Calculated properties

formula & symmetry & system & theory & result & experiment \\
\hline
M'-yttrium orthotantalate & - & - & DFT-PBEsol & lattice constant a 5.105 Å; lattice constant b 5.422 Å; lattice constant c 5.287 Å; density 7.630 g/cm³; mean distance to the nearest neighbour 1.978 Å; β of the conventional cell 96.73 ° & a = 5.109, c = 5.296 Å (powder, synchrotron X-ray diffraction, on the paper's own axes); YTaO4 (M' monoclinic, P2/c): density = 7.55 g/cm³ (lightly doped phosphor) \\
trigonal CdZnSSe & P3m1, no. 156 & - & DFT-PBEsol & lattice constant a 4.047 Å; lattice constant c 6.649 Å; density 5.085 g/cm³; mean distance to the nearest neighbour 2.402 Å & - \\
trigonal Ti3WAl2C2 & P3m1, no. 156 & - & DFT-PBEsol & lattice constant a 3.015 Å; lattice constant c 13.57 Å; density 6.301 g/cm³; mean distance to the nearest neighbour 2.269 Å & - \\
trigonal cadmium metaarsenate & P-31m, no. 162 & - & DFT-PBEsol & lattice constant a 4.898 Å; lattice constant c 4.889 Å; density 5.855 g/cm³; mean distance to the nearest neighbour 1.910 Å; shortest distance from Cd to its first shell of neighbours 2.312 Å; longest distance from Cd to its first shell of neighbours 2.312 Å & a = 4.827, c = 4.866 Å (293 K, diffraction) \\
tetragonal thallium indium selenide & - & - & DFT-r2SCAN & lattice constant a 8.178 Å; lattice constant c 6.905 Å; density 6.863 g/cm³; mean distance to the nearest neighbour 2.831 Å & a = 8.075 Å, density = 7.18 g/cm³ (tetragonal, single crystal, 293 K) \\
rock-salt CsCl & Fm-3m & - & DFT-PBEsol & lattice constant a 6.899 Å; density 3.405 g/cm³; mean distance to the nearest neighbour 3.449 Å; mean distance from Cs to its 6 nearest neighbours 3.449 Å & a = 7.1 Å (rock-salt, high-temperature phase, above 445 C), density = 3.23 g/cm³ (halite type, high-temperature phase) \\
tetragonal Zr2Ag & I4/mmm, no. 139 & -0.75% biaxial strain in the (001) plane & DFT-PBEsol & lattice constant a 3.193 Å; lattice constant c 12.06 Å; density 7.840 g/cm³; mean distance to the nearest neighbour 2.990 Å; shortest distance from Ag to its first shell of neighbours 2.990 Å; longest distance from Ag to its first shell of neighbours 3.193 Å & unstrained Zr2Ag (C11b, I4/mmm): a = 3.253 Å \\
B2 cobalt monoaluminide & - & - & DFT-PBEsol & lattice constant a 2.820 Å; density 6.359 g/cm³; mean distance to the nearest neighbour 2.442 Å & a = 2.86 Å (CsCl type), density = 6.14 g/cm³ (B2, from lattice parameters) \\
antifluorite lithium sulphide & - & at 3 GPa & DFT-PBEsol & lattice constant a 5.537 Å; density 1.797 g/cm³; mean distance to the nearest neighbour 2.398 Å; shortest distance from S to its first shell of neighbours 2.398 Å; longest distance from S to its first shell of neighbours 2.398 Å; change in volume -6.118 % & Li2S (Fm-3m) at ambient pressure: density = 1.66 g/cm³; Li2S (antifluorite, Fm-3m) at ambient pressure: a = 5.708 Å \\
trigonal SrZn2P2 & P-3m1, no. 164 & - & DFT-PBEsol & lattice constant a 4.049 Å; lattice constant c 7.024 Å; density 4.667 g/cm³; mean distance to the nearest neighbour 2.552 Å & a = 4.1 Å (powder, Guinier X-ray diffraction) \\
rhombohedral aluminium carbide & - & - & DFT-PBEsol & lattice constant a 3.337 Å; lattice constant c 24.98 Å; density 2.976 g/cm³; mean distance to the nearest neighbour 1.965 Å; shortest distance from Al to its first shell of neighbours 1.919 Å; longest distance from Al to its first shell of neighbours 2.169 Å & a = 3.32, c = 24.95 Å (D7_1), density = 2.95 g/cm³ (D71) \\
trigonal lanthanum yttriate & P3m1, no. 156 & - & DFT-PBEsol & lattice constant a 3.779 Å; lattice constant c 5.912 Å; density 6.263 g/cm³; mean distance to the nearest neighbour 2.308 Å & - \\
fluorite-type AuIn2 & - & at 1 GPa & DFT-PBEsol & lattice constant a 6.496 Å; density 10.34 g/cm³; mean distance to the nearest neighbour 2.813 Å; shortest distance from In to its first shell of neighbours 2.813 Å; longest distance from In to its first shell of neighbours 2.813 Å; change in volume -1.255 % & AuIn2 (C1 (fluorite or antifluorite type), Fm-3m) at ambient pressure: a = 6.5 Å; AuIn2 (Fm-3m) at ambient pressure: density = 10.3 g/cm³ \\
rocksalt lanthanum monophosphide & Fm-3m, no. 225 & at 2 GPa & DFT-PBEsol & lattice constant a 5.930 Å; density 5.411 g/cm³; mean distance to the nearest neighbour 2.965 Å; shortest distance from La to its first shell of neighbours 2.965 Å; longest distance from La to its first shell of neighbours 2.965 Å; change in volume -2.411 % & LaP (Fm-3m) at ambient pressure: density = 5.22 g/cm³; LaP (rock-salt, Fm-3m) at ambient pressure: a = 6.01 Å \\
elemental silicon-I & - & - & DFT-PBEsol & lattice constant a 5.432 Å; density 2.328 g/cm³; mean distance to the nearest neighbour 2.352 Å; shortest distance from Si to its first shell of neighbours 2.352 Å; longest distance from Si to its first shell of neighbours 2.352 Å & a = 5.43 Å (face-centred cubic), density = 2.33 g/cm³ (diamond type) \\
tetragonal TiTaCN & P4/mmm, no. 123 & - & DFT-PBEsol & lattice constant a 3.063 Å; lattice constant c 4.334 Å; density 10.40 g/cm³; mean distance to the nearest neighbour 2.166 Å & - \\
CsCl-type ScAu & - & - & DFT-PBEsol & lattice constant a 3.357 Å; density 10.61 g/cm³; mean distance to the nearest neighbour 2.908 Å & a = 3.369 Å (experimental lattice constant quoted from earlier work) \\
rocksalt lead(II) selenide & - & at 6 GPa & DFT-PBEsol & lattice constant a 5.916 Å; density 9.179 g/cm³; mean distance to the nearest neighbour 2.958 Å; shortest distance from Pb to its first shell of neighbours 2.958 Å; longest distance from Pb to its first shell of neighbours 2.958 Å; change in volume -8.931 % & PbSe (Fm-3m) at ambient pressure: a = 6.15 Å (300 K); PbSe (cubic, Fm-3m) at ambient pressure: density = 8.15 g/cm³ \\
hexagonal TiAgAl2 & P-6m2, no. 187 & - & DFT-PBEsol & lattice constant a 2.886 Å; lattice constant c 8.904 Å; density 5.421 g/cm³; mean distance to the nearest neighbour 2.776 Å & - \\
CrB-type NbB & Cmcm & - & DFT-PBEsol & lattice constant a 3.277 Å; lattice constant b 8.690 Å; lattice constant c 3.152 Å; density 7.674 g/cm³; mean distance to the nearest neighbour 2.136 Å; shortest distance from B to its first shell of neighbours 1.877 Å & a = 3.298, b = 8.724, c = 3.166 Å (diffraction, on the paper's own axes), density = 7570 kg/m³ (δ, CrB type) \\
fluorite calcium difluoride & - & at 10 GPa & DFT-PBEsol & lattice constant a 5.262 Å; density 3.559 g/cm³; mean distance to the nearest neighbour 2.279 Å; shortest distance from Ca to its first shell of neighbours 2.279 Å; longest distance from Ca to its first shell of neighbours 2.279 Å; change in volume -8.825 % & CaF2 (Fm-3m) at ambient pressure: a = 5.453 Å (single crystal); CaF2 (fcc, Fm-3m) at ambient pressure: density = 3.181 g/cm³ \\
scheelite-type lead(II) tungstate & - & - & DFT-PBEsol & lattice constant a 5.465 Å; lattice constant c 11.91 Å; density 8.499 g/cm³; mean distance to the nearest neighbour 1.932 Å; mean distance from W to its 4 nearest neighbours 1.800 Å & a = 5.456, c = 12.02 Å (tetragonal), density = 8.28 g/cm³ (tetragonal) \\
tetragonal tantalum monophosphide & I4_1md, no. 109 & at 2 GPa & DFT-PBEsol & lattice constant a 3.302 Å; lattice constant c 11.25 Å; density 11.48 g/cm³; mean distance to the nearest neighbour 2.504 Å; shortest distance from Ta to its first shell of neighbours 2.504 Å; longest distance from Ta to its first shell of neighbours 2.513 Å & TaP (I41md) at ambient pressure: density = 11.1 g/cm³ (given as specific gravity); TaP (body-centred tetragonal, non-centrosymmetric, I41md) at ambient pressure: a = 3.32, c = 11.34 Å (single crystal, 300 K, x-ray diffraction) \\
B1 rubidium fluoride & - & - & DFT-PBEsol & lattice constant a 5.609 Å; density 3.931 g/cm³; mean distance to the nearest neighbour 2.805 Å; shortest distance from F to its first shell of neighbours 2.805 Å; longest distance from F to its first shell of neighbours 2.805 Å & a = 5.65 Å (298 K), density = 3.843 g/cm³ (rock salt, 300 K, X-ray density) \\
rhombohedral boron subphosphide & R-3m, no. 166 & - & DFT-PBEsol & lattice constant a 5.970 Å; lattice constant c 11.78 Å; density 2.626 g/cm³; mean distance to the nearest neighbour 1.761 Å; shortest distance from B to its first shell of neighbours 1.732 Å; longest distance from B to its first shell of neighbours 1.909 Å & a = 5.984, c = 11.85 Å (rhombohedral), density = 2.6 g/cm³ (rhombohedral) \\
AlB2-type magnesium diboride & - & -1.6% uniaxial strain along [0001] & DFT-PBEsol & lattice constant a 3.068 Å; lattice constant c 3.436 Å; density 2.722 g/cm³; mean distance to the nearest neighbour 2.004 Å; shortest distance from Mg to its first shell of neighbours 2.468 Å; longest distance from Mg to its first shell of neighbours 2.468 Å & unstrained MgB2 (hexagonal AlB2-type, P6/mmm): a = 3.086, c = 3.524 Å (ceramic, X-ray diffraction); unstrained MgB2 (hexagonal, P6/mmm): density = 2.57 g/cm³ (298 K) \\
α-B & R-3m & -3% biaxial strain in the (0001) plane & DFT-PBEsol & lattice constant a 4.727 Å; lattice constant c 12.56 Å; density 2.660 g/cm³; mean distance to the nearest neighbour 1.699 Å; shortest distance from B to its first shell of neighbours 1.657 Å; longest distance from B to its first shell of neighbours 1.901 Å & B (β-rhombohedral, R-3m): density = 2.34 g/cm³ (grown with N2, under 0.2 wt% N); unstrained B (α-rhombohedral, R-3m): a = 4.91, c = 12.57 Å \\
B2 rhodium aluminide & - & at 6 GPa & DFT-PBEsol & lattice constant a 2.946 Å; density 8.436 g/cm³; mean distance to the nearest neighbour 2.551 Å; shortest distance from Rh to its first shell of neighbours 2.551 Å; longest distance from Rh to its first shell of neighbours 2.551 Å; change in volume -2.619 % & RhAl (CsCl type, Pm-3m) at ambient pressure: a = 2.99 Å; RhAl (Pm-3m) at ambient pressure: density = 8.1 g/cm³ (X-ray) \\
alpha-PbO2-type titania & - & - & DFT-r2SCAN & lattice constant a 4.550 Å; lattice constant b 5.515 Å; lattice constant c 4.909 Å; density 4.306 g/cm³; mean distance to the nearest neighbour 1.880 Å & a = 4.531, b = 5.501, c = 4.906 Å (powder, on the paper's own axes), density = 4350 kg/m³ (α-PbO2 type, theoretical density from unit cell) \\
zincblende boron monophosphide & F-43m, no. 216 & -2% uniaxial strain along [111] & DFT-PBEsol & lattice constant a 4.494 Å; density 3.059 g/cm³; mean distance to the nearest neighbour 1.929 Å; shortest distance from B to its first shell of neighbours 1.929 Å; longest distance from B to its first shell of neighbours 1.952 Å; mean transverse strain 0.202 % & unstrained BP (sphalerite, F-43m): density = 2.97 g/cm³ (theoretical (X-ray) density); unstrained BP (zincblende, F-43m): a = 4.538 Å (298 K) \\
CsCl-type caesium bromide & - & - & DFT-PBEsol & lattice constant a 4.247 Å; density 4.613 g/cm³; mean distance to the nearest neighbour 3.678 Å; mean distance from Br to its 8 nearest neighbours 3.678 Å & a = 4.29 Å (CsCl type (B2), 298 K), density = 4.44 g/cm³ (Tl-activated scintillator) \\
brucite MgH2O2 & P-3m1, no. 164 & at 1.5 GPa & r²SCAN+D3(BJ) & lattice constant a 3.102 Å; lattice constant c 4.515 Å; density 2.574 g/cm³; mean distance to the nearest neighbour 1.184 Å; shortest distance from Mg to its first shell of neighbours 2.069 Å; longest distance from Mg to its first shell of neighbours 2.069 Å & MgH2O2 (brucite, P-3m1) at ambient pressure: a = 3.147, c = 4.769 Å (299 K, X-ray diffraction), density = 2.39 g/cm³ (from specific gravity) \\